We ran HSE on NbAu4 in I4/m (-2.4% uniaxial strain along [001]) (remark: without LO-TO splitting) and found that its highest zone-center phonon frequency is 164 cm-1. We ran r²SCAN on Al1 Ga2 Zr1 in P4/mmm (remark: without LO-TO splitting) and found that its highest zone-center phonon frequency is 295 cm-1. When iron digermanide in P4<sub>2</sub>/mnm is calculated with SevenNet-0 (machine-learned potential) (remark: without LO-TO splitting), the highest zone-center phonon frequency is 315 cm-1. We ran GGA-PBEsol on Mn2 Ni1 Pt9 in P-3m1 ((0001) in-plane biaxial strain of +1.6%) (remark: without LO-TO splitting) and found that its highest zone-center phonon frequency is 218 cm-1. When ZnGa2S2Te2 in C2 is calculated with GGA-PBEsol (remark: without LO-TO splitting), the highest zone-center phonon frequency is 319 cm-1. We ran PET-OMAD-S (machine-learned potential) on diplatinum silicide in Immm (cell parameters taken from Cu<sub>2</sub>Si) (remark: without LO-TO splitting) and found that its highest zone-center phonon frequency is 391 cm-1. When vacancy-ordered double perovskite cesium hafnium bromide is calculated with r²SCAN (remark: without LO-TO splitting), the highest zone-center phonon frequency is 201 cm-1. We ran r²SCAN on Ba2 F1 N1 in R-3m ((0001) in-plane biaxial strain of +0.8%) (remark: without LO-TO splitting) and found that its highest zone-center phonon frequency is 383 cm-1. When O1 Sb2 Ti1 Zr1 in C2/m is calculated with SevenNet-0 (machine-learned potential) (remark: doubtful: it relaxed to a cell whose proportions differ from the given one's by over 8%; without LO-TO splitting), the highest zone-center phonon frequency is 530 cm-1. We ran r2SCAN+D3(BJ) on Mo1 S1 Se1 in Cm (remark: without LO-TO splitting) and found that its highest zone-center phonon frequency is 440 cm-1. In experiments on Mo1 S1 Se1 (Janus 2H-type monolayer, P3m1), the highest zone-centre phonon is 441 cm⁻¹ (monolayer, 298 K, Raman). When Al2 Ca1 Mg2 in I4/mmm is calculated with r²SCAN (remark: without LO-TO splitting), the highest zone-center phonon frequency is 363 cm-1. When Al3 In1 N3 P1 in Amm2 is calculated with HSE (remark: without LO-TO splitting), the highest zone-center phonon frequency is 584 cm-1. We ran HSE on Pb6CdSTe6 in R3m (remark: without LO-TO splitting) and found that its highest zone-center phonon frequency is 191 cm-1. When NaAgCdSiO4 in I-4 is calculated with r²SCAN (remark: without LO-TO splitting), the highest zone-center phonon frequency is 871 cm-1. We ran PET-OMat-S (machine-learned potential) on Ni3 W1 in Pm-3n (remark: without LO-TO splitting) and found that its highest zone-center phonon frequency is 400 cm-1. When CsCl-type KH in Pm-3m is calculated with HSE (remark: without LO-TO splitting), the highest zone-center phonon frequency is 394 cm-1.